Q: What does vdW-DF3-opt2 give for pyrite-type manganese disulfide?
A: The calculated Eg is 0.00 eV.
In the lab, it shows a band gap of 2.0 eV (approximate value quoted from Zhou et al.).

Q: What does r2SCAN0 give for farringtonite magnesium phosphate?
A: The calculated Eg is 8.32 eV.

Q: What does evGW0 give for orthorhombic bismuth oxyiodate [No. 29] (on the r2SCAN+rVV10 structure)?
A: The calculated Eg is 4.04 eV.
When BiO(IO3) (Pca21) is measured, the optical gap is 3.13 eV (orthorhombic, powder, 298 K, indirect, UV-vis diffuse reflectance).

Q: What does PBE0 give for roquesite (copper indium sulfide) (on the r2SCAN structure)?
A: The calculated Eg is 1.82 eV.
Experimentally, CuInS2 (I-42d) has a band gap of 1.53 eV (chalcopyrite, 300 K).

Q: What does HISS give for orthorhombic Cs2Hg3S4 [No. 72] (on the r2SCAN+rVV10 structure)?
A: The calculated Eg is 3.36 eV.
In experiments on it, the band gap is 2.81 eV (direct).

Q: What does LAK give for MgBr2 [P-3m1]?
A: The calculated Eg is 5.33 eV.
As measured, MgBr2 (P-3m1) has a band gap of 8.2 eV.

Task: estimate the PBEsol result for rutile cobalt(II) fluoride.
Answer: calculated Eg 0.29 eV

Task: estimate the HSE06 result for orthorhombic Th2Se5 [No. 60].
Answer: calculated Eg 1.49 eV

Q: What does HSE06 give for orthorhombic lithium gallium selenide [No. 33] (on the r2SCAN structure)?
A: The calculated Eg is 3.18 eV.
When it is measured, the band gap is 3.66 eV (at 80 K, from the optical absorption edge, on a single crystal).

Task: estimate the evGW0 result for FeSi-type OsSi [P213] (on the r2SCAN structure).
Answer: calculated Eg 0.83 eV
In the lab, it shows a band gap of 0.34 eV (cubic).

Task: estimate the DD-RSH-CAM with spin-orbit coupling result for kesterite Cu2ZnGeS4 [I-4] (on the r2SCAN structure).
Answer: calculated Eg 2.42 eV
Measurements on it find a band gap of 2.25 eV (single crystal, spectroscopic ellipsometry at room temperature).

Q: What does vdW-DF-cx give for tetragonal strontium tungstate?
A: The calculated Eg is 4.41 eV.

Task: estimate the HSE06 result for orthorhombic Ba2GdInSe5 [No. 36].
Answer: calculated Eg 2.08 eV
Experiment gives it a band gap of 2.24 eV (diffuse reflectance).

Task: estimate the r2SCANh result for monoclinic cesium carbonate [No. 14].
Answer: calculated Eg 4.83 eV

Q: What does HSE06 give for orthorhombic iodine [No. 64]?
A: The calculated Eg is 2.06 eV.
As measured, it has a band gap of 1.3 eV.

Q: What does SCAN give for Bi12TiO20 [I23]?
A: The calculated Eg is 2.58 eV.
Experiment gives it a band gap of 3.1 eV (optical absorption edge).

Q: What does DD-r2SCANH with spin-orbit coupling give for triclinic CsCuS6 [No. 2] (on the r2SCAN+rVV10 structure)?
A: The calculated Eg is 2.28 eV.
Experimentally, it has a band gap of 2.2 eV.

Q: What does PBEsol give for cubic sodium bromate [No. 198]?
A: The calculated Eg is 4.55 eV.
Experimentally, NaBrO3 (P213) has an optical gap of 4.85 eV (single crystal, fundamental absorption, indirect transitions, optical absorption).

Q: What does mTASK give for orthorhombic lanthanum scandate [No. 62] (on the r2SCAN structure)?
A: The calculated Eg is 5.45 eV.
Experimentally, it has a band gap of 6.0 eV (onset of optical conductivity).

Q: What does HSE06 give for zinc-blende aluminum phosphide [No. 216] (on the r2SCAN structure)?
A: The calculated Eg is 2.29 eV.
In experiments on it, the band gap is 2.5 eV (0 K).

Q: What does HSE06 give for Zn2P2S6 [C2/m] (on the r2SCAN+rVV10 structure)?
A: The calculated Eg is 3.20 eV.
As measured, it has a band gap of 3.4 eV.

Q: What does B3LYP give for spinel-type potassium tetracyanocadmate?
A: The calculated Eg is 8.07 eV.

Task: estimate the B3LYP result for delta-yttrium sulfide (on the r2SCAN structure).
Answer: calculated Eg 2.85 eV
In experiments on it, the band gap is 2.58 eV (monoclinic).

Task: estimate the HSE06+D3 result for dwornikite (NiSO4·H2O) (remark: D3 may have made this false).
Answer: calculated Eg 5.70 eV

Q: What does B3LYP give for rhombohedral nickel orthotellurate [No. 146]?
A: The calculated Eg is 3.46 eV.
In the lab, it shows a band gap of 2.6 eV (single crystal, optical transmittance).

Q: What does r²SCAN give for monoclinic aluminum chloride [No. 12]?
A: The calculated Eg is 5.94 eV.

Q: What does rev-vdW-DF2 give for orthorhombic chromium(III) oxychloride [No. 59]?
A: The calculated Eg is 1.19 eV.
Experiment gives it a band gap of 3.2 eV.

Task: estimate the HSEsol result for UO2 [Fm-3m].
Answer: calculated Eg 2.28 eV
Measurements on it find a band gap of 2.1 eV.

Task: estimate the HSE06+D3 result for NaCaB5O6(OH)6·5H2O [P-1].
Answer: calculated Eg 7.13 eV

Q: What does CAM-B3LYP give for monoclinic Tl2TeI6 [No. 14] (on the r2SCAN+rVV10 structure)?
A: The calculated Eg is 4.34 eV.
In the lab, Tl2TeI6 (P21/c) shows an optical gap of 1.47 eV (optical).

Task: estimate the HSE06 result for triclinic tetravanadium heptoxide [No. 2] (on the r2SCAN+U structure).
Answer: calculated Eg 1.57 eV
As measured, V4O7 (P-1) has a band gap of 0.15 eV.

Task: estimate the BEEF-vdW result for cubic lanthanum zirconate [No. 227].
Answer: calculated Eg 4.05 eV